Co4Pd3Pt2Ni4 (Cm)
functional: optPBE-vdW
D(E) averaged from about 0.4 eV below to about 0.4 eV above EF: 1.219 states/eV per atom
spin polarization near EF: -61.08 %
largest on-site spin moment: 1.842 μ_B

CoCu5Al4 (C2/m), neutral Cu vacancy (next to 6 Al and 4 Cu), 30-atom cell, from the pure elements
functional: BEEF-vdW
remark: doubtful: it includes the strain energy of another functional's geometry
energy of formation: 0.9 eV

Ti4FeRh (P4/mmm)
functional: r²SCAN
heat of formation: -0.4 eV/atom

AuCuSi (F-43m), (110) surface plane, film 8.1 angstroms in thickness
functional: SevenNet-0 (machine-learned potential)
surface energy per unit area: 0.6 J/m^2

UAuSn (P63/mmc), (11-20) surface plane, film 10.0 angstroms in thickness
functional: BEEF-vdW
D(E) averaged from about 0.2 eV below to about 0.2 eV above EF: 1.211 states/eV per atom
spin polarization near EF: 63.27 %
largest on-site spin moment: 3.056 μ_B

MgAgCu2 (I4/mmm)
functional: SCAN+rVV10
D(E) averaged from about 0.2 eV below to about 0.2 eV above EF: 0.286 states/eV per atom
average electron speed at the Fermi level: 11.87 10⁵ m/s

NbWCo6 (P-6m2)
functional: PBEsol
D(E) averaged from about 0.4 eV below to about 0.4 eV above EF: 0.919 states/eV per atom

Au2Ag3In2 (C2/m), Pd_Ag center (next to 5 Ag, 4 Au and 3 In), sublattice concentration 1/12
functional: BEEF-vdW
remark: doubtful: it includes the strain energy of another functional's geometry
substitutional energy: -0.5 eV

KNa2P (Pmmn), (100) surface plane, film 14.7 angstroms in thickness
functional: PBEsol+D3(BJ)
remark: doubtful: it includes the strain energy of another functional's geometry
surface energy per unit area: 0.7 J/m^2

Fr3Bi (Fm-3m), Sn substituting for Bi, 1 in 8
functional: r2SCAN+SOC
remark: doubtful: it includes the strain energy of another functional's geometry
substitutional energy: 1.6 eV

AlGaS3 (Cc)
functional: vdW-DF2
heat of formation: -1.0 eV/atom

Al3P2Sb (Imm2), (100) surface plane, film 12.1 angstroms in thickness
functional: optB86b-vdW
calculated minimum direct energy gap: 1.133 eV

Pd3Ni (P63/mmc), (0001) surface, 4.4 Å film
functional: PBEsol+SOC
magnetic moment per atom: 0.5 μ_B/atom

rhombohedral LiNbO3 (R3c), Ru_Li center, 12.5% Ru substitution
functional: PBEsol
calculated maximum gap around the Fermi energy: 1.561 eV
calculated energy of the lowest unoccupied state relative to the highest occupied state: 0.000 eV
experiment: undoped LiNbO3 (R3c): optical gap = 3.83 eV (optical absorption)

Mo (Im-3m)
functional: rev-vdW-DF2
D(E) averaged from about 0.4 eV below to about 0.4 eV above EF: 0.700 states/eV per atom

CoMg4 (Pm-3m)
functional: LAK
D(E) averaged from about 0.4 eV below to about 0.4 eV above EF: 0.526 states/eV per atom

Mg2YPd (Cmcm)
functional: r²SCAN
D(E) averaged from about 0.4 eV below to about 0.4 eV above EF: 0.527 states/eV per atom

BaCoP2O7 (P-1)
functional: r²SCAN
largest on-site spin moment: 2.623 μ_B

RbC (Pnma), (010) surface, 7.0 Å film
functional: HISS+SOC
ionization potential: 4.3 eV

La4AgZn3 (P4/mmm), Zr_La center (next to 4 Ag, 6 La and 4 Zn), sublattice concentration 1/16
functional: PET-OMat-S (machine-learned potential)
substitutional energy: 0.7 eV

IrAl3 (P63/mmc), As_Ir center, 25% As substitution
functional: PBEsol
D(E) averaged from about 0.4 eV below to about 0.4 eV above EF: 0.249 states/eV per atom

LiHFeAsO5 (P-1), Mg_Li center, sublattice concentration 1/4
functional: PBEsol
remark: not the ground state
calculated maximum gap around the Fermi energy: 0.213 eV
calculated energy of the lowest unoccupied state relative to the highest occupied state: 0.000 eV

RbAlS2 (Ama2)
functional: PBEsol
remark: doubtful
hole effective mass (harmonic mean over directions): 2.247 m_e

wolframite-type GaTaO4 (P2/c), Ni_Ta center, sublattice concentration 1/4
functional: r²SCAN
substitutional energy: 10.4 eV

Ti3Se2S3Te (P1)
functional: PET-OMat-S (machine-learned potential)
remark: doubtful: it includes the strain energy of another functional's geometry
energy relative to the composition-weighted average of Ti3S5Te and Ti3Se5Te in their P31m forms: -1.441 meV/atom

RuPtCuAl (Pmmm)
functional: r²SCAN
density: 12.05 g/cc
nearest-neighbor distance averaged over all atoms: 2.585 Å
average distance from Pt to its 12 nearest neighbors: 2.699 Å
average distance from Ru to its 12 nearest neighbors: 2.699 Å

CrAsSe (P213)
functional: r²SCAN
remark: without LO-TO splitting
top zone-centre optical mode: 273 1/cm

Mo4ReS8Se2 (Cm), sheet, 1 layer
functional: TASK
remark: doubtful: the average over energy may be far from the value at the Fermi level itself, and can even change the other way
D(E) averaged from about 0.2 eV below to about 0.2 eV above EF: 0.432 states/eV per atom

CrMnIrSi (F-43m), (110) surface plane, film 4.1 angstroms in thickness
functional: r²SCAN
magnetic moment per atom: 2.1 μ_B/atom

LiBaPO4 (Cc), N_O center (site 2 of 4), sublattice concentration 1/24
functional: r2SCAN+D3(BJ)
substitutional energy: 5.3 eV

Ta2WMo (P4mm)
functional: PET-OMAD-S (machine-learned potential)
shear modulus (VRH average): 72.44 GPa
modulus of elasticity (Hill average): 196.0 GPa
elastic constant C11: 340.7 GPa
elastic constant C12: 170.1 GPa
elastic constant C13: 164.5 GPa
elastic constant C33: 315.0 GPa

RbK2Br3 (P1)
functional: PBEsol
shear modulus (VRH average): 6.96 GPa
modulus of elasticity (Hill average): 18.00 GPa
energy relative to the composition-weighted average of RbBr and KBr in their R3m forms: 3.770 meV/atom
νH: 0.293
aggregate compressional wave velocity VP: 2.805 km/s
shear sound speed (polycrystalline): 1.517 km/s